Task: estimate the DFT-PBE result for the neutral point defect v_Ba in HfZrBa2O6 (P4/mmm) (30-atom cell, from the pure elements) (remark: doubtful: it includes the strain energy of another functional's geometry).
Answer: formation energy 8.63 eV

Task: estimate the DFT-r2SCAN result for the point defect N_O in calcium selenate (I41/a) (1 in 16).
Answer: total magnetization of the cell 1 μ_B and maximum site-projected spin moment 0.567 μ_B

Task: estimate the DFT-r2SCAN result for the (110) facet of NbTiGe4 (F222) (8.6 Å film).
Answer: mean nearest-neighbour distance 2.589 Å, film thickness (nucleus to nucleus) 7.801 Å and smallest interatomic separation 2.539 Å

Q: What does HSEsol give for AgReO4 (I41/a)?
A: The calculated bandgap energy is 3.91 eV.

Q: What does DFT (LDA) give for Ba4ICl7 (Pm)?
A: The average electron effective mass is 0.60 m_e.

Q: What does DFT-PBEsol give for MoSi3C4 (P3m1) (remark: doubtful: the average over energy may be far from the value at the Fermi level itself, and can even change the other way)?
A: The density of states within about 0.4 eV of the Fermi energy is 0.312 states/eV per atom.

Q: What does MACE-MPA-0 (machine-learned potential) give for Pb4Te3Se (Pm-3m)?
A: The V/N is 34.3 A^3/atom.

Task: estimate the DFT-r2SCAN result for the (001) facet of C49 hafnium disilicide (Cmcm) (3.6 Å film) (remark: doubtful: it includes the strain energy of another functional's geometry).
Answer: E_surf 1.69 J/m2

Task: estimate the DFT (LDA) result for the (11-20) facet of hexagonal zinc sulphide (9.5 Å film).
Answer: ionization potential 6.34 eV
Measurements on ZnS (phase not stated) find an ionisation energy of 7.5 eV (photothreshold).

Q: What does DFT-PBEsol give for the (0001) facet of hexagonal tantalum disilicide (10.9 Å film) (remark: doubtful: it includes the strain energy of another functional's geometry)?
A: The E_surf is 2.61 J/m2.

Q: What does DFT-PBEsol give for SnHfS4 (Pc)?
A: The formation energy is -0.90 eV per atom.

Task: estimate the DFT-PBE result for the (110) surface of Sc3InN4 (P4/mmm) (4.6 Å film).
Answer: mean nearest-neighbour distance 2.158 Å, film thickness (nucleus to nucleus) 2.414 Å and smallest interatomic separation 2.114 Å

Task: estimate the PET-OMAD-S (machine-learned potential) result for TaInS2Se2 (P21/c).
Answer: V/N 21.1 A^3/atom

Q: What does DFT-PBE give for a neutral Si vacancy in TiSi2O6 (C2) (36-atom cell, from the pure elements)?
A: The formation energy is 15.60 eV.

Q: What does PBEsol+D3(BJ) give for HgBaO2 (R-3m)?
A: The V/N is 22.5 A^3/atom.
In experiments on HgBaO2 (P6322), the volume is 20.59 Å³/atom (diffraction).

Task: estimate the PET-OMat-S (machine-learned potential) result for the (110) facet of W3Ta (Fm-3m) (9.0 Å film).
Answer: E_surf 3.06 J/m2

Task: estimate the DFT-r2SCAN result for the neutral point defect v_In (site 3 of 3) in AlIn3N4 (P3m1) (32-atom cell).
Answer: total magnetization of the cell 3 μ_B and maximum site-projected spin moment 0.657 μ_B

Q: What does DFT (LDA) give for the (0001) facet of C40 niobium disilicide (10.9 Å film)?
A: The density of states within about 0.2 eV of the Fermi energy is 0.760 states/eV per atom.

Task: estimate the r2SCAN+D3(BJ) result for the (100) facet of BiCuSCl2 (Cmcm) (8.0 Å film).
Answer: ionization potential 5.42 eV

Q: What does DFT-r2SCAN give for the (110) facet of face-centered cubic platinum (4.2 Å film)?
A: The density of states within about 0.2 eV of the Fermi energy is 2.330 states/eV per atom.

Task: estimate the DFT-PBEsol result for the (10-10) facet of 4H-silicon carbide (P63mc) (8.0 Å film, hydrogen-capped).
Answer: ionization potential 5.01 eV

Task: estimate the DFT-r2SCAN result for MoW3S2Se6 (P3m1).
Answer: calculated maximum bandgap in the neighbourhood of the Fermi energy 0.553 eV and calculated energy separation between the highest filled and lowest empty states 0.553 eV

Task: estimate the MS2 result for AlIn5PSb5 (P1).
Answer: calculated bandgap energy 0.16 eV

Q: What does DFT-PBEsol give for the (110) facet of AlCoAg (I4mm) (12.2 Å film)?
A: The vacuum work function is 4.69 eV.